Cr3MnSe4 (P2/m), +3.6% uniaxial strain along [100] by DFT-PBEsol → cell volume per atom 16.6 Å³/atom
diamond-cubic Ge, at 1.5 GPa by Tersoff (force field) → cell volume per atom 22.2 Å³/atom [measured: Ge (Fd-3m) at ambient pressure: volume 22.63 Å³/atom (diffraction)]
InGa3TeSe3 (P3m1), at 6 GPa by PBE+D3(BJ) → cell volume per atom 23.5 Å³/atom
ordered W0.5Mo0.5 (C2/m), +1% uniaxial strain along [010] by EAM (force field) → cell volume per atom 15.9 Å³/atom